Computed values

r²SCAN gives FeAuSe2 in Pna2_1 an average volume per atom of 24 Å³ per atom.
r2SCAN+rVV10 predicts that KAlSiTeSe3 in P1 has an enthalpy of formation of -0.9 eV atom⁻¹.
r²SCAN predicts that HfTa2P in Cmcm has an enthalpy of formation of -0.8 eV atom⁻¹.
r²SCAN predicts that the (10-12) surface of hexagonal Ti5Si3 has a surface energy γ of 2.1 J/m².
r²SCAN gives ilmenite AgSbO3 in R-3 an enthalpy of formation of -1.1 eV atom⁻¹.
r2SCAN+rVV10 gives the (102) surface of CaSiAs2 in I-42d (remark: perhaps lowered by a distortion) a surface energy γ of 0.8 J/m².
r2SCAN+U predicts that CoHfO3 in R-3 has an average volume per atom of 12 Å³ per atom.
r²SCAN predicts that LaAlSi2 in P-3m1 has a D_calc of 4.24 g/cm3, an E_hull (compound itself excluded from the hull) of -5 meV atom⁻¹, a cohesive energy of 4.78 eV atom⁻¹ and a DOS at E_F of 0.29 per eV per atom.
r²SCAN gives the (100) surface of Cs3BiS3 in P213 a surface energy γ of 0.2 J/m².
r²SCAN predicts that the (01-12) surface of LiHF2 in R-3m has a surface energy γ of 0.2 J/m².
r2SCAN+rVV10 gives CaAgSF in Pcca a calculated energy band gap of 2.6 eV.
r²SCAN gives inverse Heusler Fe2CoSi in F-43m a largest atom-resolved magnetic moment of 2.81 μ_B, a volume magnetization μ_0M of 1.42 T, an absolute spin polarisation at the Fermi level of 13 % and a ferromagnetic stabilization energy relative to the lowest competing magnetic order of 126 meV per magnetic atom. Experimentally, it has a saturation moment per atom of 1.3 μB (polycrystal, 1.8 K, SQUID magnetometry).
r2SCAN+rVV10 predicts that InGa3Se5 in P3m1 has an enthalpy of formation of -0.7 eV atom⁻¹.
r2SCAN+rVV10 predicts that stannite Cu2CdSnSe4 has an elongation of the equilibrium morphology of 1, a flatness of the equilibrium crystal shape of 1.38, an area fraction of the dominant facet family in the Wulff shape of 25 %, an average surface energy of the equilibrium crystal shape of 0.54 J/m², a formation energy ΔE_f for a 5 nm crystallite of -0.332 eV atom⁻¹ and a Wulff crystal sphericity of 0.94.
r²SCAN predicts that the (010) surface of Si2ON2 in Aea2 has a surface energy γ of 2.9 J/m².
HSE06 gives Ba23Pb(BO3)8P8 in P3m1 a calculated band-gap energy (incl. SOC) of 2.17 eV.